PET-MAD-S 1.6+D3(BJ) (machine-learned potential) gives 4H-SiC (initial structure: P63mc, variant 2) a volume of 10.2 Å³/atom. Experiment gives SiC (51-layer polytype, R3m) a volume of 10.34 Å³/atom (diffraction).

PBE0@PBE gives monoclinic AlGaInN3 in Cm a calculated band gap of 2.90 eV.